Simulation summary

MoPAs in Cmc2₁, no. 36 was studied in HSE06 (remark: without LO-TO splitting), where its highest phonon wavenumber at q = 0 (without LO–TO splitting) equals 469 1/cm.
ZrTe in P4/nmm was studied in PBEsol, where its volume per atom equals 23.8 Å³/atom. When ZrTe (P-6m2) is measured, the volume is 23.68 Å³/atom (diffraction).
Al2PSb in P3m1 (+3% uniaxial strain along [11-20]) was studied in r2SCAN, where its theoretical band gap equals 0.47 eV.
MgLi₂SnSe₃Te in Cm, no. 8 was studied in PBEsol (remark: doubtful), where its static relative permittivity equals 8.8.
LaPtNi in Imma, no. 74 was studied in r2SCAN, where its electron-phonon coupling parameter equals 0.240 and its conduction-electron mean free path at room temperature equals 7.147 nm.
Within PBEsol, LiNaCl₂ in I4̄2d, no. 122 is found to have a hole effective mass (harmonic mean over directions) of 1.774 m0, a G_Hill of 4.16 GPa, a Young's modulus (Voigt–Reuss–Hill average) of 11.64 GPa, an elastic constant C11 of 28.18 GPa and an elastic constant C12 of 19.95 GPa.
Within GW (G₀W₀@HSE06), Li₃BiSe₃S in Cm, no. 8 is found to have a theoretical band gap of 2.23 eV.
Within r2SCAN, NaLuBi₂O₆ in R3, no. 146 is found to have a lowest zone-centre optic mode frequency (negative when imaginary) of 106.7 1/cm.
Within r2SCAN, Ga₂Al₂N₃Sb in P3m1, no. 156 (at p = 5 GPa) (remark: without LO-TO splitting) is found to have a highest phonon wavenumber at q = 0 (without LO–TO splitting) of 769 1/cm.
Within AM05, Al₇P₄SbAs₂ in P1, no. 1 (remark: doubtful: it includes the strain energy of another functional's geometry) is found to have an excess enthalpy over a mechanical mixture of R3 Al₇P₄Sb₃ and R3 Al₇P₄As₃ of 4.526 meV per atom.
Ta₂Nb₃Mn in R3̄m, no. 166 was studied in PBEsol, where its volume per atom equals 16.8 Å³/atom.
Sc₄GeSe₂S in P2/m, no. 10 was studied in MACE-MPA-0 (machine-learned potential) (remark: without LO-TO splitting), where its highest phonon wavenumber at q = 0 (without LO–TO splitting) equals 268 1/cm.
LuInSe2 in Cm was studied in PET-OMAD-S (machine-learned potential), where its G_Hill equals 20.62 GPa, its Young's modulus (Voigt–Reuss–Hill average) equals 52.79 GPa, its Poisson's ratio (Hill) equals 0.280, its longitudinal sound speed in the polycrystalline material equals 3.080 km s⁻¹, its transverse acoustic velocity vT in polycrystalline form equals 1.703 km s⁻¹ and its elastic Debye temperature θD equals 190.3 K.
half-Heusler MgCuSb (using the MgRhSb cell parameters) was studied in LDA, where its lowest zone-centre optic mode frequency (negative when imaginary) equals 165.8 1/cm.
Within SevenNet-0 (machine-learned potential), Pt₂AuZn in Pmm2, no. 25 is found to have a lowest zone-centre optic mode frequency (negative when imaginary) of 45.56 1/cm.
Within r²SCAN+D3(BJ), PtAu₂Zn in Cmm2, no. 35 is found to have a volume per atom of 15.6 Å³/atom.
Within LDA, WNbS₂Se₂ in R3m, no. 160 is found to have a volume per atom of 18.7 Å³/atom.
AlGaN₂ in P3m1, no. 156 (superlattice, 2/2 stacking) was studied in r2SCAN, where its volume per atom equals 10.9 Å³/atom.
Within HSE06, Ta₃Cr in P4/mmm, no. 123 ((100) plane strained biaxially by +2%) is found to have a density of states N(E) averaged over approximately EF ± 0.2 eV of 0.850 states/eV per atom, a Fermi-surface average of vF of 4.719 10⁵ m/s, a strain energy per atom of 13.78 meV per atom and an avg. in-plane stress (+ = tension) of 6.647 GPa.
Within r2SCAN, Mg₄SiGe in R3̄m, no. 166 is found to have a B0 of 58 GPa.
AuCrO₂ in P6₃/mmc, no. 194 was studied in PBEsol (remark: not the ground state; without LO-TO splitting), where its highest phonon wavenumber at q = 0 (without LO–TO splitting) equals 659 1/cm.
Within vdW-DF2, ZrTiGe in P-62m is found to have a density of states N(E) averaged over approximately EF ± 0.2 eV of 0.728 states/eV per atom.
Mg₆HfZr₂In₃ in C2/m, no. 12 was studied in r2SCAN, where its density of states N(E) averaged over approximately EF ± 0.4 eV equals 0.427 states/eV per atom, its largest normal-mode wavenumber at the simulation cell's Brillouin-zone center equals 291.6 1/cm and its excess enthalpy over a mechanical mixture of P4/mmm Mg₂HfIn and P4/mmm Mg₂ZrIn equals -0.114 meV per atom.
Cd₅Ag in P6̄m2, no. 187 was studied in PBEsol, where its elastic constant C44 equals 30.73 GPa, its unscreened plasma energy averaged over polarisation directions equals 7.094 eV, its intraband plasma energy for polarisation parallel to the basal plane equals 7.147 eV, its c-axis unscreened plasma energy equals 6.987 eV, its direction-averaged ρλ equals 13.55 10⁻¹⁶ Ω m² and its product of resistivity and electron mean free path in the ab plane equals 12.65 10⁻¹⁶ Ω m².